DFT results

Q: What does r2SCAN-L give for the Mg-Sc-Ag compound MgScAg4 (space group F-43m)?
A: The cell volume per atom is 19.5 Å³ per atom.

Task: estimate the OFR2 result for the Mg-Cd-Pt-Au compound Mg5CdPt4Au2 (space group I4/mmm) (at a pressure of 5 GPa).
Answer: DOS within ~0.4 eV of EF 0.238 states/eV per atom

Task: estimate the HSE06 hybrid DFT result for ordered In0.4Al0.6As (space group I-4m2) (at a pressure of 2 GPa).
Answer: cell volume per atom 24.3 Å³ per atom

Q: What does DFT (PBEsol) give for InWN3 (space group R3c)?
A: The cell volume per atom is 12.0 Å³ per atom.

Task: estimate the HSE06 hybrid DFT result for the Mn-Au-Ga compound MnAu2Ga (space group Fm-3m) (in the MnCu2Ga lattice).
Answer: calculated bandgap 0.00 eV

Task: estimate the PBEsol+D3(BJ) result for Sr2IrH5 (strontium iridium hydride) (space group I4mm) (under uniaxial strain of +1.2% in the [001] direction).
Answer: elastic strain energy 0.505 meV per atom and stress along the uniaxial loading direction (positive for tension) 1.048 GPa

Task: estimate the vdW-DF2 result for Ti6AlSiC4 (space group P-6m2).
Answer: DOS within ~0.4 eV of EF 0.359 states/eV per atom

Q: What does HSE06 hybrid DFT give for WFr2OCl5 (space group I4mm)?
A: The elastic modulus C44 is 5.50 GPa, the Poisson's ratio (Voigt–Reuss–Hill average) is 0.288, the longitudinal sound speed in the polycrystalline material is 1.791 km s⁻¹, the transverse wave speed cT in a polycrystalline solid is 0.976 km s⁻¹ and the elastic Debye temperature θD is 101.3 K.

When Sr2RuH6 (Fm-3m) is measured, the volume is 12.19 Å³/atom (diffraction).
Q: What does DFT-LDA give for Sr2RuH6 (strontium ruthenium hydride) (space group Fm-3m)?
A: The cell volume per atom is 11.4 Å³ per atom.

Q: What does HSE06+D3 give for LaBrI2 (space group Cmcm) (+3% equibiaxial strain in (010))?
A: The frequency of the lowest Γ-point optical mode (negative values denote imaginary frequencies) is 42.59 cm⁻¹.

Q: What does r2SCAN+SOC give for AgCuTlCsBr3Cl (space group P1)?
A: The conduction-band effective mass is 0.66 mₑ.

Q: What does DFT (PBEsol) give for LuWN3 (space group P21/m)?
A: The directionally averaged hole effective mass (harmonic mean) is 0.692 mₑ, the Voigt–Reuss–Hill shear modulus is 44.91 GPa, the E_VRH is 114.8 GPa, the Poisson's ratio (Voigt–Reuss–Hill average) is 0.278 and the longitudinal sound speed in the polycrystalline material is 4.003 km s⁻¹.

Q: What does DFT (PBEsol) give for the Sr-Mg compound SrMg5 (space group F-43m)?
A: The E_form is -0.02 eV/atom.

Task: estimate the r2SCAN meta-GGA result for Ra2SrS3 (radium strontium sulfide) (space group Immm) (remark: doubtful).
Answer: directionally averaged hole effective mass (harmonic mean) 0.781 mₑ

Q: What does PET-OMat-S+D3(BJ) (machine-learned potential) give for the K-Rb-Ag-Bi compound K3RbAg2Bi2 (space group Pm)?
A: The E_form is -0.29 eV/atom.

Task: estimate the HSE06 hybrid DFT result for BaCu2Ga2 (space group I4/mmm) (remark: doubtful: it includes the strain energy of another functional's geometry).
Answer: E_form -0.21 eV/atom